Task: estimate the DFT-PBEsol result for half-Heusler GePtTi.
Answer: bulk modulus K 167 GPa

Q: What does MACE-MPA-0 (machine-learned potential) give for CoTaV (Ima2)?
A: The bulk modulus K is 178 GPa.

Q: What does MACE-MPA-0 (machine-learned potential) give for O$_{6}$SnTa$_{2}$ (C2/m)?
A: The bulk modulus K is 106 GPa.

Task: estimate the PET-OMat-S (machine-learned potential) result for Ge7C (Pmm2).
Answer: bulk modulus K 69 GPa

Task: estimate the DFT-PBEsol result for Ga$_{3}$HfZn$_{3}$ (R$\bar{3}$m).
Answer: bulk modulus K 89 GPa

Task: estimate the hybrid DFT (HSE06) result for galena (lead monosulfide).
Answer: bulk modulus K 57 GPa
In experiments on PbS (Fm-3m), the bulk modulus is 51 GPa (alpha, rock salt (B1), angle-dispersive powder XRD in DAC).

Task: estimate the PET-OMAD-S+D3(BJ) (machine-learned potential) result for Ag$_{4}$Cd$_{2}$GeS$_{8}$Si (Pm).
Answer: bulk modulus K 67 GPa

Q: What does PET-OMat-S (machine-learned potential) give for AsBa$_{4}$Cd$_{2}$P$_{3}$ (Cm)?
A: The bulk modulus K is 39 GPa.